Simulation summary

* Ti-W compound TiW4 (I4/m, No. 87): DFT (PBEsol) density of states N(E) averaged over approximately E_F ± 0.2 eV 0.549 states/eV per atom, Voigt–Reuss–Hill shear modulus 117.3 GPa, Young's modulus E in the Hill approximation 307.8 GPa, elastic stiffness coefficient c11 428.5 GPa, elastic stiffness coefficient c12 208.2 GPa, elastic stiffness coefficient c13 178.4 GPa
* CsKSb2SSe3 (P1), -2.25% biaxial strain in the (001) plane, other dimensions held: CAM-B3LYP computed smallest valence-to-conduction band gap at the same k-point 4.845 eV
* Mg-Pd-Al compound Mg2Pd2Al (Immm, No. 71): HSE06 hybrid DFT θ_D from the mean sound velocity 301.9 K
* AgIn5Te8 (P-42m): HSE06 hybrid DFT computed band gap 1.1 eV; vs experiment: band gap 1.11 eV (optical)
* Zr-Mo-Au compound Zr2MoAu (Fm-3m, No. 225): MACE-MPA-0 (machine-learned potential) bulk modulus B 167 GPa
* In3Al3P2Sb4 (P3m1), at 6 GPa: GAM (remark: without LO-TO splitting) highest-frequency Γ mode without LO–TO splitting 450 cm-1
* Ni-In-Sn compound Ni2InSn (P63/mmc, No. 194): PET-OMat-S (machine-learned potential) enthalpy of formation -0.1 eV atom⁻¹
* zinc tin phosphide (ZnSnP2) (R3m, No. 160): DFT (PBEsol) enthalpy of formation -0.1 eV atom⁻¹; vs experiment: ZnSnP2 (I-42d): formation enthalpy -86.6 kJ/mol